First-principles data

1. Mn2Cu3Ni3 in P-4m2: PBE ΔH_f -0.04 eV per atom
2. LuGa3O6 in Cm, No. 8, +2.4% biaxial strain in the (010) plane, other dimensions held: PBE (remark: doubtful) harmonic mean of the directional hole effective masses 4.648 m_e
3. Zn3SSe2 in Cmcm, No. 63: PBEsol (remark: doubtful: it includes the strain energy of another functional's geometry) ΔH_f -0.46 eV per atom
4. vanadium monoselenide (VSe) in Cmcm, No. 63: PBEsol atomic volume 16.7 Å^3/atom [measured: VSe (P63/mmc): volume 16.59 Å³/atom (diffraction)]
5. ZrReS3Te in P3m1, No. 156: PBE+D3(BJ) electronic density of states near the Fermi level (within about 0.2 eV) 0.873 states/eV per atom
6. Ni3Sn2Sb2 in C2/m, No. 12: r2SCAN atomic volume 18.1 Å^3/atom
7. Ti3N2O3 in Cmcm: PET-OMAD-S (machine-learned potential) atomic volume 11.3 Å^3/atom
8. Au3Ag2In2Sn3 in Pm, No. 6: MS2 (remark: doubtful: it includes the strain energy of another functional's geometry) ΔH_f -0.06 eV per atom